Ti2AlC MAX phase [P63/mmc], neutral Al-on-Ti antisite, 32-atom cell, from the pure elements by LDA (remark: doubtful: it includes the strain energy of another functional's geometry) => E_form 1.85 eV
GeSi₃C₆ [Cm] by PET-OMAD-S (machine-learned potential) => G_VRH 126.4 GPa, polycrystalline Young's modulus (Hill) 307.3 GPa, ν_VRH 0.215
SnPbSi2Ge4 [Cm] by GFN1-xTB (tight binding) => G_VRH 28.49 GPa, polycrystalline Young's modulus (Hill) 74.71 GPa, highest Γ-point phonon frequency of the simulation cell 341.6 cm⁻¹, ν_VRH 0.311, longitudinal sound velocity v_l (polycrystalline) 4.415 km/s, S-wave velocity of the polycrystalline material 2.312 km/s
WSSe, bismuth substituting for sulfur in a sheet, 1 in 12 by HSE (remark: doubtful: the step to a band edge, which was taken from another method's bands, may not hold here) => E_vac − E_CBM 5.19 eV
Al2SeS, sheet by HSE (remark: doubtful) => E_vac − E_CBM 3.72 eV
HfZrTiSe₆ [P312], 2D form, 1 layer by vdW-DF-cx (remark: doubtful: it includes the strain energy of another functional's geometry) => heat of formation -1.24 eV per atom
In₂SeS [R3m], 2D form, 2 layers by PBE+D3(BJ) => directionally averaged hole effective mass (harmonic mean) 2.650 m_e
C40 TaGe₂, (0001)-oriented surface, 9.1 Å film by GGA-PBE => mean nearest-neighbour distance 2.615 Å, distance between the top and bottom atomic planes of the slab 7.222 Å, minimum nearest-neighbour distance 2.572 Å
Ru₂CoNiAl₄ [Cmmm] by LDA => D(E) averaged from about 0.4 eV below to about 0.4 eV above E_F 0.515 states/eV per atom
BaSrTi₂O₆ [Cm], neutral vacant oxygen site (site 3 of 4), 30-atom cell, from the pure elements by LDA => E_form 5.60 eV
InAlP₂ [Cm] by HSE06@PBE => calculated E_g^dir 2.385 eV; vs experiment: Al0.5In0.5P (alloy, F-43m): smallest direct gap 2.69 eV (film, 5 K)
hexagonal ZnTiO₃, (0001)-oriented surface, 9.2 Å film by HSE => E_vac − E_CBM 2.66 eV
Ta₂MoCo [Fm3̄m] by GGA-PBEsol => net spin moment 0.24 μ_B/atom
GaAl4Sb5 [Cm], neutral Sb-on-Al antisite (site 2 of 2), 50-atom cell by r²SCAN => avg. 1NN radial relaxation around the defect (+ outward, − inward) 0.273 Å, largest host-atom relaxation distance 0.288 Å
w-InN by LDA => V/N 15.0 Å^3/atom; vs experiment: volume 15.39 Å³/atom (diffraction)
HfSSe [P3m1], 2D form, 2 layers by PBE+D3(BJ) => E_vac − E_CBM 5.05 eV
CdTiCl6 [C2] by LDA (remark: doubtful) => CBM effective mass 2.22 m_e
CdI2-type HfS₂ by GGA-PBE => directionally averaged hole effective mass (harmonic mean) 0.769 m_e
MgCdSTe [R3m], (11-20) surface, 4.3 Å film by GGA-PBEsol => E_vac − E_CBM 3.49 eV
OsRuAl₄ [C2/m] by GGA-PBE (remark: doubtful: it includes the strain energy of another functional's geometry) => heat of formation -0.60 eV per atom
Au₅Sb [R32], cadmium substituting for antimony, 1 in 4 by rev-vdW-DF2 => D(E) averaged from about 0.4 eV below to about 0.4 eV above E_F 0.296 states/eV per atom
Ca3Hg2 [P4/mbm], (100) surface, 8.4 Å film by GGA-PBE (remark: doubtful: it includes the strain energy of another functional's geometry) => surface energy γ 0.72 J m⁻²
InGaNAs [P3m1], (112̄0)-oriented surface, 7.4 Å film by LDA => E_vac − E_VBM 4.87 eV
ZrCuSiAs [P4/nmm], (100) surface, 7.3 Å film by GGA-PBE (remark: doubtful: it includes the strain energy of another functional's geometry) => surface energy γ 1.56 J m⁻²
SnGe₉Si₂ [P3m1], antimony substituting for tin, 1 in 4 by GGA-PBEsol => a 4.023 Å, lattice parameter c 19.97 Å, average distance from the dopant site to its 4 nearest neighbors 2.633 Å, relative variation of the volume per atom 0.250 %
GaS, 2D form by revPBE+D3(BJ) => E_vac − E_CBM 3.75 eV
PbSnI₄ [R3̄m] by PBE+D3(BJ) => a 4.508 Å, lattice parameter c 42.06 Å
Na4MgTe2Br2 [I4/mmm] by GGA-PBE => single-crystal elastic constant C33 27.82 GPa, single-crystal elastic constant C44 12.41 GPa, highest Γ-point phonon frequency of the simulation cell 266.3 cm⁻¹
RhCoNi3 [Imm2] by GGA-PBE => net spin moment 0.93 μ_B/atom
CsNiCl₃ [P6₃/mmc] by GGA-PBE => single-crystal elastic constant C44 3.26 GPa, largest single-site spin moment (m_max) 1.485 μB, ν_VRH 0.305, longitudinal sound velocity v_l (polycrystalline) 2.592 km/s, S-wave velocity of the polycrystalline material 1.372 km/s, Debye temperature (elastic) 150.0 K; vs experiment: C44 6 GPa (295 K, ultrasonic phase comparison), ordered moment 1.04 μB (for Ni, neutron scattering)
Al₇P₂As₅ [R3m] by r²SCAN => calculated maximum gap around the Fermi energy 1.715 eV, calculated energy of the lowest unoccupied state relative to the highest occupied state 1.715 eV
Pb4Se3S [Pm-3m] by GGA-PBE => highest Γ-point phonon frequency of the simulation cell 86.71 cm⁻¹